With r2SCAN meta-GGA, we obtain for D88 Zr5Si3 a volume of 19 Å³/atom. In the lab, Zr5Si3 (P63/mcm) shows a volume of 18.71 Å³/atom (diffraction).
With r2SCAN meta-GGA, we obtain for Mn4NiSi5 (P2_12_12_1) a net magnetic moment of 0.7 μB/atom.
With GGA-PBEsol, we obtain for the (100) surface of LiNiMo2N4 (Pbcm) a surface energy of 2.4 J/m2.
Calculations on LuNiO2 (P6_3/mcm) with r²SCAN+U (remark: the magnetic order is undecided) yield a net magnetic moment of 0.2 μB/atom.
With r²SCAN+U, we obtain for La2NiO5 (Cm) (remark: the magnetic order is undecided) a largest atomic moment of 1.42 μB, a magnetisation of 0.12 T, a size of the spin polarisation at Fermi level of 49 % and a lead of parallel spins over the best other order of 2 meV per magnetic atom.
Calculations on Ba3Ca2O5 (R-3m) with r2SCAN meta-GGA yield a density of 5.26 g/cm³ and a cohesive energy of 5.30 eV/atom.
Calculations on FeCuAsI (P21/c) with r²SCAN+rVV10 yield a largest atomic moment of 2.99 μB, a magnetisation of 0.00 T and a lead of parallel spins over the best other order of -121 meV per magnetic atom.
Calculations on Li2Be4SiP2 (I4/mmm) with AFQMC on cohesion (against r²SCAN) yield a correction by AFQMC to the cohesive energy of -0.06 eV per atom.
With r²SCAN+rVV10, we obtain for CuRuO5 (P2/m) a formation energy of -0.8 eV/atom.
Calculations on the FeN (10-10) surface (P6_3mc) with r2SCAN meta-GGA yield a surface energy of 1.6 J/m2.
Calculations on CoGa2O5 (Pnnm) with r²SCAN+U yield a density of 4.62 g/cm³ and an energy above competing phases of 168 meV/atom.
With diffusion Monte Carlo on cohesion (with LDA's fixed nodes, against r²SCAN), we obtain for Cs2SiSb2 (Ibam) a correction by diffusion Monte Carlo to the cohesive energy of 0.03 eV per atom.
Calculations on YB3O6 (I-42d) with r²SCAN+rVV10 yield a density of 3.80 g/cm³, an energy above competing phases of 30 meV/atom and a cohesive energy of 7.02 eV/atom.
Calculations on La2AlTaO4N2 (I4/mmm) with HSE06 hybrid DFT yield a net magnetic moment of 0.0 μB/atom.
Calculations on RbAgSnBi2 (Pnma) with r2SCAN meta-GGA yield a volume of 34 Å³/atom.
Calculations on HfZr2C (I4/mmm) with r2SCAN meta-GGA yield a volume of 18 Å³/atom.